According to r2SCAN meta-GGA, Ba3WN3 (P63/m) has a net magnetization of 0.0 μ_B/atom. At the r2SCAN meta-GGA level, inverse Heusler Fe2NiSi shows a density ρ of 7.41 g/cm3, a decomposition energy ΔEd (compound minus competing phases) of 13 meV per atom, a cohesive energy Ec of 4.97 eV per atom and a density of states at the Fermi energy of 0.43 per eV per atom. According to G0W0 with the Bethe-Salpeter equation (from r²SCAN), aluminum orthoarsenate (AlAsO4) (I-4) has a calculated optical band gap (G0W0-BSE) of 6.94 eV, a lowest direct excitonic transition energy from G₀W₀ and the Bethe–Salpeter equation of 6.94 eV and a calculated electron–hole binding energy counted in the optical gap E_opt of 1.63 eV. At the r²SCAN+rVV10 level, Na2GaH5 (I41/amd) shows a density ρ of 1.77 g/cm3, a decomposition energy ΔEd (compound minus competing phases) of 35 meV per atom and a cohesive energy Ec of 2.29 eV per atom. According to r2SCAN meta-GGA, cubic Laves phase YRh2 has a density ρ of 9.29 g/cm3, a decomposition energy ΔEd (compound minus competing phases) of -84 meV per atom, a cohesive energy Ec of 5.77 eV per atom and a density of states at the Fermi energy of 0.48 per eV per atom. At the G0W0@r²SCAN, before the exciton level, wurtzite-stannite Li2CdGeS4 shows a calculated Eg (G0W0, no excitonic correction) of 4.11 eV. According to r2SCAN meta-GGA, the (10-12) face of Nb2Co3Ga (P63/mmc) has a workfunction of 4.0 eV. At the r2SCAN meta-GGA level, SrTi(BO3)2 (R-3) shows a B0 of 120 GPa. At the r2SCAN meta-GGA level, Na5IO6 (C2/m) shows a density ρ of 3.83 g/cm3, a decomposition energy ΔEd (compound minus competing phases) of -195 meV per atom and a cohesive energy Ec of 3.44 eV per atom. According to r2SCAN meta-GGA, the (01-12) face of MnCo2Al4 (R-3m) has a surface energy of 2.0 J/m². According to r2SCAN meta-GGA, the (401) face of SrY2F8 (C2/m) has a surface energy of 0.6 J/m². At the r2SCAN meta-GGA level, Nowotny–Juza LiCdP shows a V/N of 19 Å3/atom. According to r2SCAN meta-GGA, strontium tellurite (SrTeO3) (P21/m) has a density ρ of 5.28 g/cm3, a decomposition energy ΔEd (compound minus competing phases) of 32 meV per atom and a cohesive energy Ec of 4.59 eV per atom. Experimentally, SrTeO3 (phase not stated) has a density of 4.82 g/cm³. At the HSE06 hybrid DFT level, AcOF (F-43m) shows a calculated band-gap energy of 5.8 eV. At the the RPA on the bulk modulus (on r²SCAN's orbitals) level, Bi2Mg4O9 (P-3c1) shows a bulk modulus in the random-phase approximation of 139 GPa. According to r2SCAN meta-GGA, GaAlSb2 (P-4m2) has a net magnetization of 0.0 μ_B/atom. At the r²SCAN+rVV10 level, the (211) face of Li2BeI4 (I-4) shows a surface energy of 0.3 J/m². At the r2SCAN meta-GGA level, the (11-1) face of RbNaPbO3 (C2/c) shows a surface energy of 0.6 J/m². At the r2SCAN meta-GGA level, Fe5Ir (Cmmm) shows a net magnetization of 2.4 μ_B/atom. According to r2SCAN meta-GGA, SiAs4Te7 (P-3m1) has an enthalpy of formation of 0.1 eV per atom. According to HSE06 hybrid DFT, nickel tungsten oxide (NiWO4) (P2/c) has a calculated band-gap energy of 4.0 eV. Experimentally, it has an optical gap of 3.0 eV (from a Tauc plot that assumes an indirect gap, at room temperature, by optical absorption, on a platelet of compacted powder). At the r2SCAN meta-GGA level, the (311) surface of LiMgAs (F-43m) (remark: perhaps lowered by a distortion) shows a surface energy of 0.1 J/m². At the HSE06 hybrid DFT level, Sr2CaAsN (Imma) shows a calculated direct band gap of 1.11 eV. According to r2SCAN meta-GGA, Ba3P6O6N8 (P-3) has a B0 of 96 GPa.